{"compound": "InGa₆N₄As₃", "space_group": "R3m", "system": "biaxially strained by -0.5% in the (0001) plane", "method": "MACE-MPA-0 (machine-learned potential)", "average volume per atom [Å³/atom]": 17}
{"compound": "C7H5Cl2NO2", "space_group": "P-1", "method": "r²SCAN+D3(BJ)", "average volume per atom [Å³/atom]": 11}
{"compound": "InAl3Sb2As2", "space_group": "R3m", "method": "MACE-MPA-0 (machine-learned potential)", "average volume per atom [Å³/atom]": 28}
{"compound": "MgGa₆Al", "space_group": "P4/mmm", "method": "PET-OMat-S (machine-learned potential)", "average volume per atom [Å³/atom]": 19}
{"compound": "HfPd₂Cu", "space_group": "P4/mmm", "method": "DFT (PBEsol)", "average volume per atom [Å³/atom]": 15}
{"compound": "Ag2CuPO4", "space_group": "P1", "system": "+0.8% uniaxial strain along [001]", "method": "SevenNet-l3i5 (machine-learned potential)", "average volume per atom [Å³/atom]": 13}
{"compound": "GeI₃F", "space_group": "Pnma", "system": "at 4.5 GPa", "method": "PET-OMat-S+D3(BJ) (machine-learned potential)", "average volume per atom [Å³/atom]": 29}
{"compound": "OsSn₂", "space_group": "I4/mcm", "system": "-3% [100] uniaxial strain", "method": "r2SCAN meta-GGA", "average volume per atom [Å³/atom]": 20}
{"compound": "TiWCo₃", "space_group": "Cc", "method": "DFT (PBEsol)", "average volume per atom [Å³/atom]": 12}
{"compound": "TiTaO₄", "space_group": "P2₁2₁2", "method": "r2SCAN meta-GGA", "average volume per atom [Å³/atom]": 11}
{"compound": "Sb2SO6", "space_group": "Ccce", "method": "HSE06 hybrid DFT", "average volume per atom [Å³/atom]": 12}
{"compound": "TiCrP", "space_group": "P-62m", "method": "DFT (PBEsol)", "average volume per atom [Å³/atom]": 12, "lab value": "volume 12.96 Å³/atom (diffraction)"}
{"compound": "HfTiRhAu₃", "space_group": "P4mm", "method": "r2SCAN meta-GGA", "average volume per atom [Å³/atom]": 17}
{"compound": "InGa2BSb4", "space_group": "R3m", "system": "at 4 GPa", "method": "HSE06 hybrid DFT", "average volume per atom [Å³/atom]": 26}
{"compound": "delafossite CuInO₂", "space_group": "R-3m", "system": "-0.5% [1-100] uniaxial strain", "method": "SevenNet-l3i5+D3(BJ) (machine-learned potential)", "average volume per atom [Å³/atom]": 14, "lab value": "unstrained CuInO2 (R-3m): volume 13.60 Å³/atom (diffraction)"}
{"compound": "ordered Y₂Si₀.₅Ge₀.₅S", "space_group": "Cmmm", "method": "DFT (PBEsol)", "average volume per atom [Å³/atom]": 22}